Calculated properties

Stillinger-Weber (force field) gives CdZn6S7 (R3m) a wavenumber of the lowest-lying optical phonon at the Brillouin zone centre (negative if imaginary) of 33.66 cm^-1. PBEsol predicts that Ag$_{2}$SbTe (P$\bar{6}$m2) has a C$_{33}$ of 117.4 GPa, a C$_{44}$ of 18.26 GPa, a direction-averaged ω$_{p}$ of 6.726 eV, a ħω_p,ab of 6.432 eV, a bare c-axis plasma frequency ω$_{p}$,c of 7.279 eV and a product of resistivity and electron mean free path, averaged over directions of 10.76 10⁻¹⁶ Ω m². GW (G₀W₀@HSE06) predicts that 2H-carborundum (P6$_{3}$mc) has a calculated direct band gap of 5.464 eV. In the lab, SiC (3C, F-43m) shows a smallest direct gap of 6.0 eV (298 K). EAM (force field) gives Ag$_{8}$Pt (I4/mmm) an average volume per atom of 17 Å3/atom. LDA gives LiNaO$_{2}$ (P6$_{3}$/mmc) a C$_{13}$ of 35.16 GPa, a C$_{33}$ of 158.4 GPa, a C$_{44}$ of 37.46 GPa, a Hill-averaged Poisson ratio of 0.248, an isotropic aggregate V$_{P}$ of 7.150 km/s and a polycrystalline shear wave velocity of 4.141 km/s. PBEsol gives Ga$_{4}$Mn (Im$\bar{3}$m) ((001) plane strained biaxially by +2%, remaining dimensions unchanged) a magnetic moment per atom of 0.0 μB/atom. SG4 predicts that Sn$_{3}$RhIr$_{2}$Mg$_{3}$ (P$\bar{6}$2m) (at the lattice parameters of Mg$_{3}$Ir$_{2}$RhGa$_{3}$) has an average DOS within approximately ±0.2 eV of the Fermi level of 0.368 states/eV per atom. HSE06 gives ZnCd$_{5}$SSe$_{5}$ (R3) ((0001) in-plane biaxial strain of +1%) (remark: without LO-TO splitting) a highest Γ-point phonon frequency of 263 cm^-1. r2SCAN predicts that CoRhReSi (F$\bar{4}$3m) has an average volume per atom of 13 Å3/atom. PBEsol gives In$_{2}$AuBaGe (I4mm) an electron-phonon resistivity at 300 K of 24 μΩ-cm. MACE-MPA-0 (machine-learned potential) gives Zn$_{5}$Cd$_{2}$BeSe$_{8}$ (R3m) an average volume per atom of 24 Å3/atom. PBEsol on HSE06 bands with spin–orbit coupling gives WSSe (P$\bar{3}$m1) ((0001) in-plane biaxial strain of -0.8%) (remark: doubtful) a hole mobility perpendicular to the strained plane at 300 K of 164.2 cm²/(V s). PBEsol gives α-dilithium oxide an average volume per atom of 8 Å3/atom. In experiments on it, the volume is 8.23 Å³/atom (diffraction). LDA gives diruthenium trisilicide (I4/mmm) an average DOS within approximately ±0.2 eV of the Fermi level of 0.889 states/eV per atom and a maximum local spin moment of 0.000 μB. r2SCAN predicts that Zn$_{3}$MgS$_{4}$ (P$\bar{4}$3m) ((001) in-plane biaxial strain of -4.5%) has a volumetric mass density of 3.714 g cm⁻³, an average nearest-neighbor distance of 2.325 angstrom, a shortest S nearest-neighbour distance of 2.314 angstrom, a maximum first-shell S–neighbour separation r$_{max}$ of 2.391 angstrom and a strain along the (001) plane normal of 5.353 %. HSE06 gives Co$_{8}$Lu$_{3}$Yb (P$\bar{4}$m2) a magnetic moment per atom of 0.9 μB/atom.